DFT results

NbK$_3$O$_8$ (I$\bar{4}$2m) | vdW-DF-cx | E$_f$ -1.7 eV per atom
Mg$_2$SSe (P3m1) | PBEsol | volume 24 Å^3/atom
CoHfO3 (R3c), on the lattice of MnHfO3 | PBE (remark: doubtful: the run may have ended in a false, metastable or unconverged electronic or spin state) | theoretical bandgap 0.0 eV
zinc-blende InN | GFN1-xTB (tight binding) | volume 17 Å^3/atom [experiment: InN (P63mc): volume = 15.39 Å³/atom (diffraction)]
CuCeCaO$_4$ (Aem2) | SCAN | theoretical bandgap 0.0 eV
BAlN$_2$ (P$\bar{4}$m2), -0.5% biaxial strain in the (001) plane | PBEsol | strain perpendicular to the (001) plane 0.334 %
cubic perovskite TiBaO$_3$ | SevenNet-0+D3(BJ) (machine-learned potential) | volume 13 Å^3/atom [experiment: volume = 13.14 Å³/atom (298 K, diffraction)]
KLiSnN₂ (P4̄m2), ε_biax = +0.5% in the (100) plane | PET-OMat-S (machine-learned potential) | volume 18 Å^3/atom
ZrSnSr$_2$O$_6$ (Pmm2), at 4 GPa | PBE | theoretical bandgap 2.9 eV
Ga$_5$InAs$_6$ (P3m1), -3% uniaxial strain along [0001] | PBEsol | lowest optical-branch frequency at the BZ center (negative for an imaginary mode) 31.72 1/cm
ZnSnTe$_2$ (P$\bar{6}$m2) | LDA | density of electronic states g(E) within roughly 0.2 eV on either side of the Fermi level 0.233 states/eV per atom
NaCrO2 (C2/m) | RPBE | maximum site-projected spin moment 2.728 Bohr magnetons
SC16 AlAs | PBEsol | unit cell dimension a 6.950 Å | density 4.032 g/cm3 | mean nearest-neighbor separation 2.429 Å | shortest Al–X distance (X any atom) 2.429 Å [experiment: AlAs (zincblende, F-43m): density = 3.76 g/cm³]
Au$_2$CaBaSi$_2$ (Pmm2), -4.5% uniaxial strain along [001] | PBEsol | unit cell dimension a 4.317 Å | unit-cell edge length b 4.703 Å | unit-cell parameter c 7.103 Å | density 7.225 g/cm3 | mean nearest-neighbor separation 2.696 Å | shortest Ca nearest-neighbour distance 3.264 Å
ZrPtAs2Br2 (Pm) | rVV10 | E$_f$ -0.7 eV per atom
AlGaP$_2$ (R3m) | SevenNet-0 (machine-learned potential) | E$_f$ -0.5 eV per atom
rock-salt KCl (Fm$\bar{3}$m) | PBE0@PBE | theoretical E$_g$ (direct) 7.250 eV [experiment: band gap = 8.7 eV (single crystal, direct)]
B1 FeO, started as R-3m | MACE-MPA-0 (machine-learned potential) | volume 11 Å^3/atom [experiment: volume = 10.12 Å³/atom (298 K, diffraction)]
Cd$_2$SSe, 2D sheet | HSE06@PBE | theoretical bandgap 0.9 eV
ZrTaC2 (P4/mmm) | PBEsol | unit cell dimension a 3.218 Å | unit-cell parameter c 4.538 Å | density 10.47 g/cm3 | mean nearest-neighbor separation 2.269 Å
GeTe, sheet | SevenNet-0 (machine-learned potential) | mean 2D Young's modulus 24.79 N/m
CrTi$_3$CN$_3$ (Cm), -3% uniaxial strain along [001], other dimensions held | r2SCAN | total magnetic moment per atom 0.2 Bohr magnetons per atom
BiSbN$_2$Cl$_2$ (Cmmm), at 1.5 GPa | PBE (remark: doubtful) | density of electronic states g(E) within roughly 0.2 eV on either side of the Fermi level 0.265 states/eV per atom
AlBNP (P$\bar{6}$m2), -2% biaxial strain in the (0001) plane | HSE06@PBE | theoretical bandgap 0.4 eV
ZnHgSSe (R3m) | HSE06 | theoretical E$_g$ (direct) 0.807 eV
HfGeN$_2$ (C2/m) | PET-MAD-S 1.6 (machine-learned potential) | Hill shear modulus 81.00 GPa | E$_{Hill}$ 198.1 GPa | Poisson's ratio (Voigt–Reuss–Hill average) 0.223 | polycrystalline P-wave velocity 5.115 km s⁻¹ | polycrystalline shear wave velocity 3.054 km s⁻¹ | Debye characteristic temperature from elastic data 424.3 K
InCu$_2$ScO$_4$ (P$\bar{3}$m1) | MACE-MPA-0 (machine-learned potential) | lowest optical-branch frequency at the BZ center (negative for an imaginary mode) 36.12 1/cm
ZnMgTe$_2$ (Cm) | r2SCAN | hole effective mass (harmonic mean over directions) 0.369 m_e
Al$_3$GaN$_4$ (Cm), Cm order | LDA (remark: doubtful: it includes the strain energy of another functional's geometry) | E − E(Pm order, 38% unlike pairs) 1.198 meV per atom
NbTaLi$_2$O$_6$ (R$\bar{3}$), -3.6% uniaxial strain along [0001] | SevenNet-0 (machine-learned potential) | total energy per atom referenced to zero strain 7.840 meV per atom | stress along the uniaxial loading direction (positive for tension) -6.158 GPa
PtCs$_2$Cl$_6$ (Fm$\bar{3}$m), +0.75% uniaxial strain along [001] | PBE | density 3.750 g/cm3 | mean nearest-neighbor separation 2.664 Å | shortest Pt nearest-neighbour distance 2.353 Å | longest Pt–neighbour distance in the first coordination sphere 2.353 Å | average transverse strain -0.205 % [experiment: unstrained PtCs2Cl6 (Fm-3m): density = 4.197 g/cm³]
Hg$_2$SSe (P3m1), +2% uniaxial strain along [0001], other dimensions held | vdW-DF | lowest optical-branch frequency at the BZ center (negative for an imaginary mode) 23.05 1/cm